{"formula": "alpha-MgCl2", "sg": "R-3m", "xc": "HSE06+D3", "volume [Å³/atom]": 22.9, "measured": "volume 21.88 Å³/atom (diffraction)"}
{"formula": "Sc3PdGaSn", "sg": "I4/mmm", "xc": "r²SCAN", "volume [Å³/atom]": 19.9}
{"formula": "Ca5Zn4Ga", "sg": "P4/mmm", "xc": "GGA-PBEsol", "volume [Å³/atom]": 23.6}
{"formula": "TlInTiF6", "sg": "Cm", "xc": "GGA-PBEsol", "volume [Å³/atom]": 16.2}
{"formula": "Pb5HgTe6", "sg": "C2/m", "xc": "GGA-PBEsol", "volume [Å³/atom]": 32.4}
{"formula": "Cs4KCuO2S", "sg": "P4/mmm", "xc": "GGA-PBEsol", "volume [Å³/atom]": 32.7}
{"formula": "CsAlTe2", "sg": "I4/mcm", "xc": "HSE", "volume [Å³/atom]": 38.2}
{"formula": "MgCu3O4", "sg": "Cmmm", "xc": "SevenNet-0 (machine-learned potential)", "volume [Å³/atom]": 10.3}